Computed values

With DFT (PBEsol), we obtain for CsCuO2 (space group Cmcm) a mean atomic volume of 21 A^3/atom. Measurements on it find a volume of 21.59 Å³/atom (diffraction).
With r2SCAN meta-GGA, we obtain for Pb2TiSnO6 (space group I4mm) (+1.6% biaxial strain in the (001) plane) a mean atomic volume of 13 A^3/atom.
With GFN1-xTB (tight binding), we obtain for WMoS3Se (space group P3m1) (-1.2% uniaxial strain along [0001]) a mean atomic volume of 18 A^3/atom.
Calculations on ordered Ba0.5Sr0.5TiO3 (space group Fm-3m) with PET-OMat-S (machine-learned potential) yield a mean atomic volume of 13 A^3/atom.
With DFT (PBE), we obtain for Si4TaTi (space group F222) a mean atomic volume of 14 A^3/atom.
With DFT (PBEsol), we obtain for Cu2FN (space group P-4m2) (at 5 GPa) a mean atomic volume of 11 A^3/atom.
Calculations on GaZn2Zr (space group P4/mmm) with DFT (PBE) yield a mean atomic volume of 17 A^3/atom.
With DFT (PBEsol), we obtain for alpha-Al2O3 (at 7.5 GPa) a mean atomic volume of 8 A^3/atom. When Al2O3 (R-3c) at ambient pressure is measured, the volume is 8.47 Å³/atom (300 K, diffraction).
Calculations on ordered Hf0.25Zr0.5Ti0.25O2 (space group P-4m2) with PET-OMat-S (machine-learned potential) yield a mean atomic volume of 11 A^3/atom.
Calculations on alpha-Cl2Mg with optB88-vdW yield a mean atomic volume of 22 A^3/atom. In experiments on Cl2Mg (R-3m), the volume is 21.88 Å³/atom (diffraction).
With PBE+U, we obtain for Cs4CuF8Mn (space group I4/mcm) a mean atomic volume of 21 A^3/atom.
Calculations on ClINiO8 (space group R3) with rVV10 yield a mean atomic volume of 14 A^3/atom.
With MACE-MPA-0+D3(BJ) (machine-learned potential), we obtain for Be2S3Se2Zn3 (space group R3m) a mean atomic volume of 19 A^3/atom.
With r2SCAN meta-GGA, we obtain for fluorite-type Br2Sr a mean atomic volume of 34 A^3/atom. Experiment gives Br2Sr (P4/n) a volume of 32.22 Å³/atom (diffraction).
Calculations on NbWFe2Ga4Ge4 (space group I-42m) with MACE-MPA-0 (machine-learned potential) (remark: not the ground state) yield a mean atomic volume of 16 A^3/atom.
With MACE-MPA-0 (machine-learned potential), we obtain for N6Sc5Y (space group Pmmm) (under biaxial strain of -3% in the (001) plane) a mean atomic volume of 12 A^3/atom.
With r2SCAN meta-GGA, we obtain for CSi (space group P-6m2) a mean atomic volume of 9 A^3/atom. In experiments on CSi (24-layer polytype, R3m), the volume is 10.37 Å³/atom (diffraction).
Calculations on PtSi2Ti (space group Pmn21) (under biaxial strain of +1% in the (001) plane) with DFT (PBE) yield a mean atomic volume of 16 A^3/atom.
With MACE-MPA-0 (machine-learned potential), we obtain for NiPtSi2 (space group Pmc21) (uniaxial strain ∥ [010]: -2%) a mean atomic volume of 14 A^3/atom.
Calculations on GeSiO4 (space group Fmmm) with rigid-ion Morse (force field) yield a mean atomic volume of 20 A^3/atom.
Calculations on GeAsO3 (space group Fm-3m) with AM05 yield a mean atomic volume of 12 A^3/atom.
With PET-MAD-S 1.6 (machine-learned potential), we obtain for α-NaS (space group P-62m) a mean atomic volume of 22 A^3/atom. In experiments on NaS (R-3m), the volume is 26.23 Å³/atom (diffraction).
With PET-OMat-S (machine-learned potential), we obtain for scheelite CaO4W (under biaxial strain of -2% in the (001) plane) a mean atomic volume of 13 A^3/atom. In the lab, unstrained CaO4W (I41/a) shows a volume of 13.02 Å³/atom (298 K, diffraction).
Calculations on Ti2NbW3Al10 (space group P4mm) (+3% biaxial strain in the (110) plane) with PET-OMAD-S (machine-learned potential) yield a mean atomic volume of 16 A^3/atom.